Calculated properties

SnNi6Sb (No. 225), superlattice period 1 + 1 / DFT (r2SCAN) / E_form -0.13 eV per atom
BiTaZr2 (No. 123) / RPA@r2SCAN / E_form -0.21 eV per atom
Nb2PB (P63/mmc) / DFT-PBEsol / E_form -0.91 eV per atom
ZnCo4Fe2Si (No. 129), superlattice period 2 + 2 / DFT-PBEsol / E_form -0.26 eV per atom
PtPdV6 (No. 200), superlattice period 1 + 1 / revTPSS (remark: doubtful: it includes the strain energy of another functional's geometry) / E_form -0.28 eV per atom
Fe2Mn2Sc4Si3Ge (No. 6), superlattice period 2 + 2 / r2SCAN+rVV10 (remark: doubtful: it includes the strain energy of another functional's geometry) / E_form -0.65 eV per atom
GaAlSe3 (No. 25), superlattice period 2 + 2 / DFT-PBEsol / E_form -0.67 eV per atom
RhMnAu2S4 (No. 3), superlattice period 1 + 1 / DFT (LDA) (remark: doubtful: it includes the strain energy of another functional's geometry) / E_form -0.42 eV per atom
ditungsten boride (W2B) (No. 60) / DFT (r2SCAN) / E_form -0.10 eV per atom; vs observed: W2B (I4/mcm): formation enthalpy = -87 kJ/mol, or -0.301 eV/atom (single crystal)
RhIrMoTa (No. 47) / hybrid DFT (HSE06) / E_form -0.51 eV per atom
AuTi2 (No. 139) / r2SCAN+rVV10 (remark: doubtful: it includes the strain energy of another functional's geometry) / E_form -0.38 eV per atom
Cd2Zn2SSeTe2 (No. 5), superlattice period 1 + 1 / PET-MAD-S 1.6+D3(BJ) (machine-learned potential) / E_form -0.68 eV per atom
Al2Co2SiGe (No. 99), superlattice period 1 + 1 / DFT (r2SCAN) (remark: doubtful: it includes the strain energy of another functional's geometry) / E_form -0.33 eV per atom
BaPt2CuAgAu (Cccm), 1 + 1 superlattice / PET-OMAD-S (machine-learned potential) / E_form -0.29 eV per atom
SnAlTi6 (No. 164), superlattice period 2 + 2 / rSCAN (remark: doubtful: it includes the strain energy of another functional's geometry) / E_form -0.31 eV per atom
WNi4CoFe2 (No. 123), superlattice period 1 + 1 / hybrid DFT (HSE06) (remark: doubtful) / E_form 0.00 eV per atom
Pb3In3Ir4 (No. 13), superlattice period 2 + 2 / DFT-PBEsol / E_form 0.11 eV per atom
AgAuF4 (Pmmn), 2 + 2 superlattice / PBEsol+D3 (remark: doubtful: it includes the strain energy of another functional's geometry) / E_form -0.85 eV per atom
LaFeO3 (Pm-3m) / vdW-DF2 (remark: doubtful: it includes the strain energy of another functional's geometry) / E_form -2.64 eV per atom; vs observed: LaFeO3 (Pnma): formation enthalpy = -1351 kJ/mol, or -2.801 eV/atom (compiled experimental thermochemistry)
orthorhombic perovskite potassium niobate / RPA@r2SCAN / E_form -2.70 eV per atom; vs observed: formation enthalpy = -1336 kJ/mol (orthorhombic perovskite, powder, 298 K, oxide melt solution calorimetry with thermochemical cycle)
CsRbH2Te2 (Pm), 1 + 1 superlattice / r2SCAN+D3(BJ)-ATM / E_form -0.66 eV per atom
MgY3C (Pm-3m) / r2SCAN+D3(BJ)-ATM / E_form -0.34 eV per atom
CrCu2SbTe4 (No. 166), superlattice period 2 + 2 / MACE-MPA-0 (machine-learned potential) / E_form 0.05 eV per atom
ZnTa3 (No. 223) / DFT-PBEsol / E_form 0.09 eV per atom